[r2SCAN+rVV10] hexagonal K3Na2Hg3 (space group P63/mcm, hexagonal): formation energy = -0.17 eV per atom
[r2SCAN+rVV10, from the Fermi surface] AcCuBi2 (space group P4/nmm): mean plasma frequency = 5.03 eV
[r2SCAN+rVV10] rhombohedral AgHgSbI6 (space group R3, rhombohedral): volume = 36.4 Å³ per atom
[r2SCAN+D4] hexagonal NbSBr3 (space group P63/m, hexagonal): density = 3.33 g/cm³, energy above competing phases = 162 meV/atom
[r2SCAN] B2 RuAl (space group Pm-3m): width of the hyperbolic range of photon energy = 0.00 eV, chroma C* = 34, lightness L* = 63, redness a* = 34, yellowness b* = -1, least plasma energy over polarisations = 8.02 eV
[r2SCAN] hexagonal YIr3Ga2 (space group P6mm, hexagonal): formation energy = -0.71 eV per atom
[HSE06] tetragonal GaAlTeO6 (space group P42nm, tetragonal): calculated least direct gap = 3.84 eV, density = 5.94 g/cm³, energy above competing phases = 3 meV/atom
[r2SCAN] Na2SrP6 (space group P6/mmm): calculated band gap = 0.16 eV
[r2SCAN] RhS2 (space group Pa-3): formation energy = -0.48 eV per atom
[r2SCAN] Cs2TiBr6 (space group Fm-3m): formation energy = -1.76 eV per atom [expt.: formation enthalpy -1553 kJ/mol]
[HSE06+D3] CdInGaS4 (space group R3m): calculated band gap = 1.45 eV [expt.: CdInGaS4 (phase not stated): band gap 2.58 eV (single crystal, 20 K, indirect, optical absorption edge)]
[r2SCAN] Ni2H (space group Pn-3m): highest vibration at Γ, without the longitudinal shift = 1372 cm⁻¹, lowest optical vibration = 138 cm⁻¹, frequency of H in step with its own copies = 1348 cm⁻¹
[r2SCAN+rVV10] hexagonal Sn2MoS2 (space group P-6m2, hexagonal): formation energy = -0.53 eV per atom
[PET-OMAD, quasi-harmonic to first order (on a structure that the potential relaxed and DFT didn't)] cubic ZrPtGe (space group F-43m, cubic): mean linear thermal expansion at 300 K by a learned potential = 7.1 10⁻⁶/K, mean linear thermal expansion from 300 to 1000 K by a learned potential = 7.4 10⁻⁶/K, mean Grüneisen parameter at 300 K by a learned potential = 1.58, thermal expansion along a at 300 K by a learned potential = 7.1 10⁻⁶/K, thermal expansion along b at 300 K by a learned potential = 7.1 10⁻⁶/K, thermal expansion along c at 300 K by a learned potential = 7.1 10⁻⁶/K
[r2SCAN] tetragonal FeCoSi4 (space group P4/mmm, tetragonal): volume = 12.6 Å³ per atom
[PBEsol] cubic LuScPd2 (space group Fm-3m, cubic): net magnetic moment = 0.00 μB per atom
[r2SCAN] hexagonal HfTaB4 (space group P6/mmm, hexagonal): width of the hyperbolic range of photon energy = 0.00 eV, chroma C* = 11, lightness L* = 80, redness a* = 0.00, yellowness b* = 11, least plasma energy over polarisations = 7.09 eV
[r2SCAN] hexagonal MgBe2AlN3 (space group P63mc, hexagonal): electronic permittivity = 4.44, lowest optical vibration = 120 cm⁻¹, highest vibration at Γ, with the longitudinal shift = 1089 cm⁻¹, width of negative permittivity between 770 and 1250 cm⁻¹ = 1 cm⁻¹
[r2SCAN] scheelite HfGeO4: volume = 10.3 Å³ per atom [expt.: volume 10.34 Å³/atom (diffraction)]
[PBEsol] rhombohedral Pd2PtH2 (space group R3m, rhombohedral): net magnetic moment = 0.00 μB per atom
[r2SCAN] ferroelectric KH2PO4: hydrostatic piezoelectric coefficient = 1.2 pC/N, least principal strain coefficient in a field along the polar axis = -1.7 pC/N, largest piezoelectric shear coefficient = 2.9 pC/N, largest coupling of a shear thickness vibration = 0.5 %
[r2SCAN] CsMo2SbO8 (space group Pcc2): density = 4.60 g/cm³, energy above competing phases = 10 meV/atom, cohesive energy = 5.13 eV/atom
[optB86b-vdW] rhombohedral YBiTe3 (space group R3m, rhombohedral): net magnetic moment = 0.00 μB per atom
[r2SCAN] C15 LaPt2 (space group Fd-3m): volume = 19.9 Å³ per atom [expt.: volume 19.63 Å³/atom (diffraction)]